{"compound": "InSb2Te", "space_group": "P-3m1", "method": "DFT-LDA", "bulk modulus [GPa]": 33}
{"compound": "Ho2Hg intermetallic", "space_group": "Pnma", "method": "r²SCAN, from the optical spectrum", "plasma energy of the free electrons [eV]": 1.56}
{"compound": "Nb4SiC3 MAX phase", "system": "(10-11) surface plane", "method": "DFT (r2SCAN)", "surface energy [J/m2]": 2.08}
{"compound": "strontium oxide SrO2", "space_group": "I4/mmm", "method": "hybrid DFT (HSE06)", "calculated band gap [eV]": 4.68}
{"compound": "La2Al17 intermetallic", "space_group": "R-3m", "method": "DFT (r2SCAN)", "bulk modulus [GPa]": 81}
{"compound": "magnesium indium tin arsenide MgIn2SnAs4", "space_group": "I-42m", "method": "r²SCAN+rVV10", "energy of formation [eV/atom]": -0.38}
{"compound": "lanthanum bismuth telluride La3Bi2Te", "space_group": "Immm", "method": "phonons alone in PBEsol, at 300 K", "mean free path of electrons at 300 K [nm]": 10.7}
{"compound": "In2TeS4", "space_group": "I4/m", "system": "(101) surface", "method": "r²SCAN+rVV10", "surface energy [J/m2]": 0.49}
{"compound": "YIn(PO4)2", "space_group": "I-4m2", "method": "DFT (r2SCAN)", "shear modulus [GPa]": 65, "Young's modulus [GPa]": 171}
{"compound": "BiSb3S6", "space_group": "P21/m", "method": "Kwant, on bands from HSE06 with spin-orbit coupling", "remark": "or more, for an indirect gap, without phonons", "tunnelling resistance at zero bias [log₁₀ of Ω cm²]": 5}
{"compound": "yttrium tungsten oxide Y6WO12", "space_group": "R-3", "method": "DFT (r2SCAN)", "lattice thermal conductivity in its best direction at 300 K by the Boltzmann equation in r2SCAN [W/(m K)]": 5.41}
{"compound": "TiTa6W5 intermetallic", "space_group": "Immm", "system": "(123) surface plane", "method": "DFT (r2SCAN)", "surface energy [J/m2]": 2.91}
{"compound": "RbCOF3", "space_group": "P21/c", "method": "HSE06+D3", "energy of formation [eV/atom]": -2.13}
{"compound": "hafnium zirconium nitride Hf2ZrN4", "space_group": "Cmcm", "method": "DFT (r2SCAN)", "shear modulus [GPa]": 139, "Young's modulus [GPa]": 351}
{"compound": "gadolinium sulfide GdS2", "space_group": "P21/c", "method": "hybrid DFT (HSE06)", "remark": "without scattering by spins", "lattice thermal conductivity along a at 300 K by the Boltzmann equation in HSE06 [W/(m K)]": 2.63, "lattice thermal conductivity along b at 300 K by the Boltzmann equation in HSE06 [W/(m K)]": 2.88, "lattice thermal conductivity along c at 300 K by the Boltzmann equation in HSE06 [W/(m K)]": 2.73, "mean lattice thermal conductivity with one isotope of each element at 300 K by the Boltzmann equation in HSE06 [W/(m K)]": 2.77, "lattice thermal conductivity in its best direction at 300 K by the Boltzmann equation in HSE06 [W/(m K)]": 2.88}
{"compound": "palladium gold telluride Pd6AuTe", "space_group": "Fm-3m", "method": "DFT (r2SCAN)", "calculated band gap [eV]": 0.00}
{"compound": "Th6N5", "space_group": "C2/m", "system": "(131) surface", "method": "DFT (r2SCAN)", "surface energy [J/m2]": 1.12}
{"compound": "Zr2Ga3 intermetallic", "space_group": "Fdd2", "system": "(151) surface plane", "method": "r²SCAN+rVV10", "surface energy [J/m2]": 1.89}
{"compound": "Pb3SnTe4", "space_group": "R3m", "method": "r²SCAN+rVV10", "volume [Å³/atom]": 33.8}
{"compound": "Sm3AlS6", "space_group": "Cmc21", "method": "DFT (r2SCAN)", "electronic permittivity": 5.76, "lowest optical vibration at Γ [cm⁻¹]": 69, "highest vibration at Γ, with the longitudinal shift [cm⁻¹]": 474, "mean frequency of the polar vibrations [cm⁻¹]": 176}
{"compound": "InSb3Se6", "space_group": "P21/m", "method": "r²SCAN+rVV10", "net moment [μB/atom]": 0.00}
{"compound": "CuAu-I ordered InGaAs2", "space_group": "P-4m2", "method": "DFT (r2SCAN)", "energy of formation [eV/atom]": -0.40}
{"compound": "copper cadmium aluminum selenide CuCd2AlSe4", "space_group": "I-4", "method": "DFT (r2SCAN)", "bulk modulus [GPa]": 60}
{"compound": "behierite (TaBO4)", "method": "hybrid DFT (HSE06)", "volume [Å³/atom]": 8.8, "measured": "volume = 8.82 Å³/atom (diffraction)"}